Computed values

At the DFT-r2SCAN level, Lu3ScV4O16 (space group #21) shows a net magnetic moment of 0.00 μB/atom.
At the PET-MAD-S 1.6+D3(BJ) (machine-learned potential) level, tantalum arsenide (TaAs) (space group #109) (at the lattice parameters of TaP) shows an elastic constant C44 of 120.0 GPa, a Poisson's ratio (Hill average) of 0.288, a longitudinal speed of sound in a polycrystal of 5.875 km/s, a transverse speed of sound in a polycrystal of 3.204 km/s and an elastic Debye temperature of 427.5 K.
At the revPBE+D3(BJ) level, ordered AlTe0.25Se0.375S0.375 (space group #156) shows a hole mass (harmonic mean over directions) of 0.311 m_e.
At the r²SCAN+rVV10 level, ThCo2 (space group #191) shows a volume of 17.4 Å³/atom.
According to rSCAN, W2Mo (space group #69) has a density of states within about 0.2 eV of the Fermi level of 0.468 states/eV per atom.
At the PBE+D3(BJ) level, ordered MoS1.25Se0.75 (space group #8) (-2.4% (100) biaxial strain) shows a lattice constant a of 25.44 Å, a lattice constant b of 3.119 Å, a lattice constant c of 5.400 Å, a density of 6.195 g/cm³, a mean distance to the nearest neighbour of 2.416 Å and a shortest distance from S to its first shell of neighbours of 2.381 Å.
As measured, unstrained ZrO2 (cubic, Fm-3m) has a refractive index of 2.15 (gemstone cubic zirconia). As measured, unstrained ZrO2 (phase not stated) has an electronic permittivity of 4.8 (from refractive index squared) and a size of the birefringence of 0.07. At the DFT-PBE level, zirconium oxide (ZrO2) (space group #225) (at the lattice parameters of CeO2) shows a lowest optical phonon at the zone centre (negative if imaginary) of -163.2 cm⁻¹, a mean electronic relative permittivity of 6.303, a long-wavelength refractive index (mean over directions) of 2.511 and a birefringence (extraordinary less ordinary index) of 0.000.
Measurements on ZrB2 (P6/mmm) find a formation enthalpy of -322.59 kJ/mol, or -1.1145 eV/atom (298 K). According to DFT-r2SCAN, AlB2-type zirconium diboride has a formation energy of -1.07 eV/atom.
At the DFT-PBEsol level, ordered Ge0.75Sn0.25 (space group #164) (+1.6% (0001) biaxial strain) shows a volume of 26.3 Å³/atom.
According to DFT-PBEsol, IrNiCuAl3 (space group #63) has a volume of 13.0 Å³/atom.
Experiment gives unstrained MnPd2Sb (Fm-3m) a volume of 16.57 Å³/atom (diffraction). At the DFT-PBEsol level, Heusler MnPd2Sb (uniaxial strain ε = -0.8% along [001]) shows a volume of 16.1 Å³/atom.
According to DFT (LDA), ZrSn2S6 (space group #164) has a hole mass (harmonic mean over directions) of 0.835 m_e.
At the DFT (LDA) level, Ba2TiSnO6 (space group P4/mmm) shows a hole mass (harmonic mean over directions) of 1.270 m_e.
According to HSE06@PBE, soda ash (Na2CO3) (space group #194) has a calculated smallest direct gap of 4.953 eV.
At the SevenNet-0 (machine-learned potential) level, TiNiCd (space group P-62m) (remark: doubtful: it relaxed to a cell whose proportions differ from the given one's by over 8%) shows a lowest optical phonon at the zone centre (negative if imaginary) of -34.79 cm⁻¹.
At the DFT-PBEsol level, Pb2SnTiO6 (space group #99) (remark: doubtful) shows a mean electron effective mass of 0.76 m_e.
According to vdW-DF-C09, NiCdO4 (space group #38) (at 10 GPa) has a volume of 9.8 Å³/atom.
At the DFT-PBE level, HgZn5S4Se2 (space group #8) (+1.5% (001) biaxial strain) shows a hole mass (harmonic mean over directions) of 0.339 m_e, an energy relative to the unstrained cell of 3.737 meV/atom and a mean in-plane stress, positive in tension of 1.755 GPa.
According to MACE-MPA-0 (machine-learned potential), gamma-MoC (space group P-6m2) (+1% uniaxial strain along [0001]) has a lowest optical phonon at the zone centre (negative if imaginary) of 439.3 cm⁻¹.
According to GFN1-xTB (tight binding), ordered MoS0.5Se1.5 (space group #164) (P-3m1 chemical order, 5% hetero-pairs) (remark: doubtful: it relaxed to a cell whose proportions differ from the given one's by over 8%) has an energy relative to the P3m1 order of 5.513 meV/atom.
According to LAK, T′-lanthanum cuprate (space group #139) (uniaxial strain ε = +1.5% along [100]) has a calculated band gap of 0.00 eV.
According to DFT-PBE, PtNi3Si4 (space group Pm) (-1.5% biaxial strain in the (100) plane, other dimensions held) has a mean distance to the nearest neighbour of 2.303 Å, a shortest distance from Ni to its first shell of neighbours of 2.244 Å and a longest distance from Ni to its first shell of neighbours of 2.756 Å.
According to DFT-PBE, ScCd3Ag4 (space group Im-3m) has a volume of 19.7 Å³/atom.
Experiment gives unstrained GeBi4Te7 (P-3m1) a band gap of 0.21 eV (electrical resistivity). According to DFT (LDA), GeBi4Te7 (space group #164) (+3% biaxial strain in (0001), no Poisson relaxation) has a calculated band gap of 0.30 eV.